Formula & Space group & System & Method & Result & observed \\
\hline
Mg5Ta4O15 & P1, No. 1 & - & DFT-PBEsol & average volume per atom 10.9 A^3/atom & - \\
Na5WSbSe8 & C2, No. 5 & - & r2SCAN+rVV10 & magnetic moment per atom 0.00 μB/atom & - \\
Ga3BO6 & Pnma, No. 62 & (121) slab & r2SCAN+rVV10 & surface energy σ 1.57 J m-2 & - \\
NaBaV3O9 & P-6c2 & - & DFT-HSE06 & calculated energy band gap 4.62 eV & - \\
TlInSb2 & I-42d, No. 122 & - & r2SCAN+rVV10 & bulk elastic modulus 42 GPa & - \\
WIr2 & Cmcm, No. 63 & - & DFT-r2SCAN & mass density 21.52 g/cm^3; energy above the convex hull of competing phases 61 meV per atom; cohesive energy 7.70 eV per atom; total density of states (TDOS) at EF 0.54 per eV per atom & - \\
Sc4Nb4F27 & I4/mmm & - & DFT-r2SCAN & calculated energy band gap 0.00 eV & - \\
Sr2ScAsO6 & Fm-3m, No. 225 & - & DFT-HSE06 & calculated energy band gap 5.25 eV & - \\
LuWN3 & P21/m, No. 11 & - & DFT-HSE06 & calculated energy band gap 2.82 eV & - \\
ScCrO3 & Pnma & - & DFT-r2SCAN & largest atom-resolved magnetic moment 2.32 μ_B; magnetization 0.00 T; lowest energy among non-FM spin configurations, referenced to FM -22 meV per magnetic atom & ordered moment = 2.7 μB (for Cr, 1.5 K, neutron powder diffraction) \\
C2H6ON2 & P21/c & (001) surface & r2SCAN+rVV10 & valence band maximum below the vacuum level 5.70 eV & - \\
CsNi2SiO3(AsO4) & R-3, No. 148 & - & r2SCAN+U+rVV10 & magnetic moment per atom 0.00 μB/atom & - \\
Na2VSi2O7 & C2/c, No. 15 & - & r2SCAN+U & calculated lowest direct bandgap 1.26 eV & - \\
normal spinel magnesium orthostannate & - & - & DFT-r2SCAN & mass density 4.88 g/cm^3; energy above the convex hull of competing phases 37 meV per atom; cohesive energy 5.05 eV per atom & density = 4.74 g/cm³ \\
titanyl nitrate & P31, No. 144 & - & r2SCAN+U+rVV10 & mass density 3.03 g/cm^3; energy above the convex hull of competing phases 96 meV per atom & - \\
K3ScF6 & C2/c, No. 15 & non-spin-polarized & r2SCAN+rVV10 & average volume per atom 16.0 A^3/atom & - \\
CdAu2O4 & I41/a & - & G0W0 with spin-orbit coupling & calculated energy band gap 2.89 eV & - \\
Cs24Sn7As2Te23 & P1, No. 1 & - & HSEsol & average volume per atom 45.4 A^3/atom & - \\
LiNi3Al2 & P-3m1, No. 164 & - & DFT-r2SCAN & bulk elastic modulus 140 GPa & - \\
KCa7GaSn6Te7O42 & P1, No. 1 & - & r2SCAN+rVV10 & mass density 5.12 g/cm^3; energy above the convex hull of competing phases 40 meV per atom; cohesive energy 4.76 eV per atom & - \\
MgAl2Ge2N4 & P-3m1 & neutral Ge vacancy & DFT-r2SCAN & total magnetic moment change ΔM upon vacancy formation 2 μ_B & - \\
Sr7Al4O12Te & P4/mmm & - & DFT-r2SCAN & bulk elastic modulus 113 GPa & - \\
garnet-type Na3Sc2V3O12 & - & - & r2SCAN+U & bulk elastic modulus 81 GPa & - \\
Ti2BiAs & P63/mmc & - & DFT-r2SCAN & heat of formation -0.68 eV per atom & - \\
YBC & Cmcm, No. 63 & - & DFT-PBEsol & average volume per atom 12.6 A^3/atom & - \\
Sc6Zr3Ti7N16 & R-3m, No. 166 & non-spin-polarized & DFT-r2SCAN & heat of formation -2.02 eV per atom & - \\
hafnium & Im-3m, No. 229 & (100) slab & DFT-r2SCAN & work function 3.23 eV & Hf (cubic, Im-3m): work function = 3.53 eV (high-temperature phase, wire heated in vacuum, thermionic emission) \\
ZnSnF4 & C2/c, No. 15 & - & DFT-r2SCAN & heat of formation -2.48 eV per atom & - \\
CuVMoTeO8 & P-1 & - & DFT-HSE06 & calculated energy band gap 1.94 eV & - \\
Fe3RuPd12 & P4/mmm, No. 123 & (001) slab & DFT-r2SCAN & surface energy σ 1.86 J m-2 & - \\
Bi2S3 & P63mc & - & DFT-HSE06 & calculated lowest direct bandgap 1.23 eV & Bi2S3 (Pnma): smallest direct gap = 1.7 eV (electrodeposited film) \\
Cu2SiSe3 & Imm2, No. 44 & - & DFT-r2SCAN & G 30 GPa; Young's modulus E 80 GPa & - \\